Crystal & Space group & System & measured & Theory & Remark & Result \\
\hline
TlTaS$_3$ & Pnma & - & volume 22.97 Å³/atom (diffraction) & GGA-PBEsol & - & atomic volume 22.3 A^3/atom \\
α-Zr & - & neutral hydrogen interstitial defect ($\mathrm{H_{i}}$), 36 atoms per supercell & - & GGA-PBEsol & - & maximum displacement of a host atom from its unrelaxed position 0.032 Å \\
GaS & - & neutral Ga-on-S antisite in a sheet, 36-atom cell & - & DFT-LDA & doubtful & net spin magnetisation per cell 0.999 μ_B \\
orthorhombic tridymite (SiO$_2$) & C222$_1$ & (110) slab, t$_{film}$ = 13.1 Å & bulk SiO2 (phase not stated): band gap 9.0 eV (indirect) & GGA-PBEsol & - & calculated band gap 1.76 eV \\
Ga$_3$AlN$_4$ & P$\bar{4}$3m & neutral aluminum monovacancy ($\mathrm{V_{Al}}$), 32 atoms per supercell & Ga3AlN4 (alloy, P63mc): band gap 3.95 eV (film, 106 nm, 300 K, spectroscopic ellipsometry) & HSE06@PBE & - & calculated widest gap in the density of states around E$_F$ 1.761 eV; calculated energy separation between the highest filled and lowest empty states 1.021 eV; net spin magnetisation per cell 3 μ_B; highest spin moment of any atom 0.227 μ_B \\
VTaC$_2$ & P4/mmm & tungsten replacing vanadium ($\mathrm{W_{V}}$), with 25% tungsten & - & r²SCAN & - & density of states within about 0.4 eV of the Fermi energy 0.470 states/eV per atom \\
MgZn$_4$S$_5$ & R3m & (11$\bar{2}$0) slab, t$_{film}$ = 5.8 Å & - & GGA-PBEsol & doubtful: it includes the strain energy of another functional's geometry & specific surface energy 0.55 J/m2 \\
MoVS$_4$ & P$\bar{6}$m2 & tellurium replacing sulfur ($\mathrm{Te_{S}}$) (next to 3 Mo), site fraction 1/16 & - & r2SCAN+D3(BJ) & doubtful: it includes the strain energy of another functional's geometry & substitution energy E$_{sub}$ 1.32 eV \\
calcite-type FeCO$_3$ & - & - & volume 9.76 Å³/atom (diffraction) & CHGNet 0.3.0 (machine-learned potential) & - & atomic volume 10.2 A^3/atom \\
CdZnS$_2$ & P3m1 & - & - & r²SCAN & - & calculated widest gap in the density of states around E$_F$ 1.795 eV; calculated energy separation between the highest filled and lowest empty states 1.795 eV \\
CuMnO$_2$ & P$\bar{1}$ & silver replacing copper ($\mathrm{Ag_{Cu}}$), site fraction 1/8 & - & GGA-PBEsol & - & unit-cell edge length a 2.839 Å; length of lattice vector b 3.075 Å; c lattice constant 5.920 Å; ⟨d⟩ from the doped site to its 2 NNs 2.031 Å; relative change in volume per atom 0.976 % \\
RbLuSe2 & R-3m & (11-20) surface, 6.2 Å film & - & PBE+D3(BJ) & - & valence band maximum below the vacuum level 3.94 eV \\
Cd$_3$Zn$_2$S$_3$Se$_2$ & Cm & phosphorus replacing sulfur ($\mathrm{P_{S}}$) (next to 1 Cd and 3 Zn), site fraction 1/9 & - & GGA-PBEsol & - & calculated widest gap in the density of states around E$_F$ 0.977 eV; calculated energy separation between the highest filled and lowest empty states 0.000 eV \\
Ta$_5$NbN$_3$ & Cm & - & - & PET-OMAD-S (machine-learned potential) & - & K$_0$ 261 GPa \\
Sn$_3$GeO$_8$ & Immm & neutral tin monovacancy ($\mathrm{V_{Sn}}$) (site 1 of 2), 24-atom cell, μ$_i$ = μ$_i$(pure element) & - & GGA-PBEsol & - & ΔE$_f$ 11.99 eV \\
NbWTe4 & P-6m2, #187 & - & - & BLYP & doubtful: the average over energy may be far from the value at the Fermi level itself, and can even change the other way & density of states within about 0.4 eV of the Fermi energy 0.470 states/eV per atom \\